Calculated properties

Q: What does r²SCAN+rVV10 give for Y2Ni2S5 (space group P3, no. 143)?
A: The atomic volume is 20 Å^3/atom.

Task: estimate the r2SCAN result for HfMo2O5 (space group P-1, no. 2).
Answer: atomic volume 11 Å^3/atom

Q: What does r²SCAN+U give for Ca4Ru3VO14 (space group C2, no. 5)?
A: The atomic volume is 12 Å^3/atom.

Q: What does r²SCAN+U give for NaFe5O8 (space group P4332)?
A: The atomic volume is 11 Å^3/atom.

Task: estimate the r2SCAN result for Au2TiSi (space group Cmcm, no. 63).
Answer: atomic volume 16 Å^3/atom

Task: estimate the HSE06 result for NaLiLu2(NO3)8 (space group P1).
Answer: atomic volume 18 Å^3/atom

Q: What does r2SCAN give for La2BN3 (space group Pmmn, no. 59)?
A: The atomic volume is 16 Å^3/atom.

Q: What does r2SCAN give for Li5Fe4Co2As6 (space group P4mm, no. 99)?
A: The atomic volume is 16 Å^3/atom.

Q: What does r2SCAN give for ScAlTiO5 (space group Cm, no. 8)?
A: The atomic volume is 11 Å^3/atom.

Task: estimate the r2SCAN result for CoGaAl (space group P2/m, no. 10).
Answer: atomic volume 14 Å^3/atom

Task: estimate the r²SCAN+U result for ordered In1.5Al0.5O3 (space group R-3, no. 148) (treated as non-magnetic).
Answer: atomic volume 12 Å^3/atom

Task: estimate the r²SCAN+rVV10 result for LaNi2Au3Sb4 (space group Pm, no. 6).
Answer: atomic volume 21 Å^3/atom

Task: estimate the r2SCAN result for HfAgSn2 (space group C2) (no spin).
Answer: atomic volume 21 Å^3/atom

Q: What does r2SCAN give for TaB6 (space group P3m1, no. 156)?
A: The atomic volume is 9 Å^3/atom.

Task: estimate the r2SCAN result for SrAl2S4 (space group I-4).
Answer: atomic volume 24 Å^3/atom

Q: What does r2SCAN give for CaC2 (space group P2, no. 3)?
A: The atomic volume is 16 Å^3/atom.
As measured, CaC2 (P-1) has a volume of 16.32 Å³/atom (diffraction).

Q: What does r2SCAN give for Ba3Y2P4 (space group Pnnm, no. 58)?
A: The atomic volume is 33 Å^3/atom.

Task: estimate the r²SCAN+U result for NiInO3 (space group R3, no. 146).
Answer: atomic volume 11 Å^3/atom

Q: What does r2SCAN give for YIn3O3 (space group P3m1) (no spin)?
A: The atomic volume is 18 Å^3/atom.

Task: estimate the r2SCAN result for Ag4RuO5 (space group R-3m).
Answer: atomic volume 13 Å^3/atom

Task: estimate the r²SCAN+rVV10 result for MgScVS4 (space group Cm, no. 8).
Answer: atomic volume 19 Å^3/atom

Task: estimate the r2SCAN result for In2NbO3 (space group P21, no. 4).
Answer: atomic volume 16 Å^3/atom

Task: estimate the r2SCAN result for Ti7WN8 (space group Fm-3m, no. 225).
Answer: atomic volume 10 Å^3/atom

Q: What does r²SCAN+rVV10 give for Pd5Te4 (space group P4/mmm)?
A: The atomic volume is 24 Å^3/atom.

Q: What does r2SCAN give for Sr2MnCrAsO3 (space group P4/nmm, no. 129)?
A: The atomic volume is 16 Å^3/atom.

Task: estimate the r²SCAN+rVV10 result for MgSb5 (space group P63/mcm, no. 193).
Answer: atomic volume 28 Å^3/atom

Task: estimate the r²SCAN+rVV10 result for HgB3H2 (space group Fmmm).
Answer: atomic volume 13 Å^3/atom

Task: estimate the r2SCAN result for Ba4Be3Si20 (space group Pm-3n).
Answer: atomic volume 20 Å^3/atom

Q: What does r2SCAN give for CrCoIrPdPtZn3 (space group P4/nmm)?
A: The atomic volume is 14 Å^3/atom.

Q: What does r²SCAN+rVV10 give for In2MoO6 (space group Pbcn, no. 60)?
A: The atomic volume is 12 Å^3/atom.

Q: What does r²SCAN+U give for CuSiO3 (space group Pbcm, no. 57)?
A: The atomic volume is 12 Å^3/atom.
Experiment gives CuSiO3 (R-3) a volume of 15.50 Å³/atom (diffraction).

Task: estimate the r²SCAN+U+rVV10 result for Sn2OF2 (space group P21/c, no. 14).
Answer: atomic volume 17 Å^3/atom
Experimentally, Sn2OF2 (C2/m) has a volume of 18.87 Å³/atom (diffraction).